Calculated properties

- RbSe (space group #176): r2SCAN spectral width of the transparent region above the lowest plasmon frequency 1.62 eV, width of the spectral range with hyperbolic behavior 1.51 eV, metric chroma (C*) 9, L* 33, CIELAB red–green component 3, b* value -8
- alpha-alumina: r2SCAN ion-clamped dielectric constant (r²SCAN) 3.06 [experiment: electronic permittivity = 3.1 (single crystal, 300 K)]
- NaB5C (space group #99): r²SCAN, of the electrons alone, at long wavelengths refractive index 2.344, birefringence 0.101
- bismuth telluride (Bi2Te3) (space group #164): r²SCAN, of the electrons alone, at long wavelengths birefringence 1.145, refractive index 4.461 [experiment: Bi2Te3 (R-3m): refractive index = 9.2 (single crystal, at 11000 nm, 118 K, infrared)]
- beta-MoB (space group Cmcm): r2SCAN volume per atom 10.3 Å3/atom [experiment: MoB (I41/amd): volume = 10.23 Å³/atom (diffraction)]
- MgCdSi2As4 (space group #7): r2SCAN electronic part of the relative permittivity (εel) 9.69
- Mg2PdPt4Zn3 (space group #47): PBEsol room-temperature resistivity 3.9 micro-ohm cm
- RbAgTe (space group P4/nmm): perturbation theory for the dielectric response (r²SCAN) ε∞ (polaron model input) 5.87
- CsSrPSeS3 (space group Pnma): r²SCAN+rVV10 density 3.68 g/cm³, cohesive energy per atom 3.95 eV per atom
- CuSn3S8 (space group P-3m1): PBEsol formation energy from the elements -0.22 eV per atom
- vanadium diboride (VB2) (space group #141): r2SCAN density 5.18 g/cm³, energy above the lowest-energy combination of other phases 15 meV/atom, cohesive energy per atom 6.44 eV per atom, DOS(EF) 0.45 per eV per atom [experiment: VB2 (P6/mmm): density = 5.05 g/cm³, cohesive energy = 438.2 kcal/mol (derived from formation enthalpy at 298 K)]
- Sr3AlHO4 (space group #140): r2SCAN net magnetization 0.00 μB per atom